Simulation summary

| crystal | symmetry | case | theory | remark | cell volume per atom [Å³/atom] | measured |
|---|---|---|---|---|---|---|
| GeSiS2Se2 | C2 | - | SCAN+rVV10 | - | 24.5 | - |
| La4Mg3Ga | R-3m | pressure: 3 GPa | PET-OMAD-S (machine-learned potential) | - | 26.6 | - |
| ordered NaSe0.75S0.25 | P3m1 | - | PBE0 | - | 24.8 | - |
| Sc2InAlN4 | P2/m | +2.4% axial strain in the [100] direction | PET-OMAD-S (machine-learned potential) | - | 11.0 | - |
| MgY2F8 | C2/m | - | hybrid DFT (HSE06) | - | 13.1 | - |
| ordered In0.4Al0.6N | R3m | pressure: 10 GPa | DFT (PBEsol) | - | 11.7 | - |
| TaTi3CN3 | P-6m2 | - | SevenNet-0 (machine-learned potential) | - | 11.8 | - |
| CsRbLi4AsP | Pmm2 | - | DFT (r2SCAN) | - | 25.2 | - |
| Rb2PbGeBr6 | R-3 | pressure: 3 GPa | optB88-vdW | - | 32.5 | - |
| Hg3STe2 | Cmc21 | - | Stillinger-Weber (force field) | - | 30.5 | - |
| ordered Sn0.875Ge0.125 | Cm | pressure: 4 GPa | hybrid DFT (HSE06) | - | 31.2 | - |
| A15 Nb3In | - | pressure: 6 GPa | HISS | - | 17.8 | Nb3In (Pm-3n) at ambient pressure: volume 18.64 Å³/atom (diffraction) |
| SrLa2InN | P4/mmm | - | hybrid DFT (HSE06) | - | 27.7 | - |
| Si4GeSn3 | Amm2 | - | DFT (r2SCAN) | - | 25.6 | - |
| Ge4S2SeTe | Cm | - | DFT (r2SCAN) | doubtful: it relaxed to a cell whose proportions differ from the given one's by over 8% | 23.9 | - |
| Mg3Mn3Se4Te2 | P3m1 | (0001) plane strained biaxially by +1% | DFT (r2SCAN) | not the ground state | 28.5 | - |